First-principles data

Task: estimate the r2SCAN+rVV10, against HSE06's band edges result for Na on Cd's site in Cs8Mg3Cd9Te4S12 (Pc).
Answer: dopant acceptor level above the valence-band top 0.96 eV and defect's deepest level, from the nearer band edge 0.96 eV

Q: What does r2SCAN give for the (10-11) surface of CoRu3 (P63/mmc)?
A: The surface energy is 3.0 J/m².

Experimentally, VTmO4 (I41/amd) has a band gap of 3.7 eV (optical measurement).
Task: estimate the HSE06 result for zircon-type VTmO4 (remark: 4f levels left out).
Answer: theoretical band gap 4.5 eV

Experimentally, NaOH (Cmcm) has a density of 2.03 g/cm³ and a cohesive energy of 999.75 kJ/mol, or 3.4539 eV per atom (298 K).
Q: What does r2SCAN+rVV10 give for NaOH (P21/c)?
A: The density is 2.32 g/cm³, the energy above competing phases is -119 meV/atom and the cohesive energy is 3.58 eV/atom.

Q: What does r2SCAN give for MgSr3Si2O8 (310) (C2/c)?
A: The ionization energy is 6.0 eV.

Q: What does r2SCAN give for RhMnP (P-62m)?
A: The shear modulus is 77 GPa and the Young's modulus is 202 GPa.

Q: What does r2SCAN give for Ta29AsN50 (Cm)?
A: The shear modulus is 107 GPa and the Young's modulus is 281 GPa.

Task: estimate the r2SCAN result for Ba3AgCrN3 (P63/m).
Answer: shear modulus 8 GPa and Young's modulus 22 GPa

Task: estimate the r2SCAN+U result for Pb2BaF6 (Immm).
Answer: magnetic moment 0.0 μB per atom

Q: What does r2SCAN give for PdInSb (Cmce)?
A: The density is 8.69 g/cm³, the energy above competing phases is 95 meV/atom, the cohesive energy is 3.36 eV/atom and the states at Fermi level is 0.43 per eV per atom.

Task: estimate the r2SCAN result for Hf2ScSrN4 (0001) (R-3m).
Answer: surface energy 1.2 J/m²

Task: estimate the r2SCAN+rVV10 result for SnGeF6 (P312).
Answer: formation energy -2.5 eV per atom

Q: What does r2SCAN give for Fe5MnSi4 (11-20) (R-3m)?
A: The surface energy is 2.1 J/m².

Q: What does r2SCAN give for In4Pt6TaHf5Sb2 (C2)?
A: The bulk modulus is 151 GPa.

Q: What does r2SCAN give for Pb7Pt3 (Im-3m)?
A: The magnetic moment is 0.0 μB per atom.

Q: What does r2SCAN give for copper dissolved at low concentration in B9C3N8 (P-4m2)?
A: The heat of solution of Cu is 2.96 eV, the heat of solution of Cu at saturation is 2.96 eV, the change of volume by one atom of Cu is 7.0 Å³ and the excess of the heat at saturation over that from the element is 0.00 eV.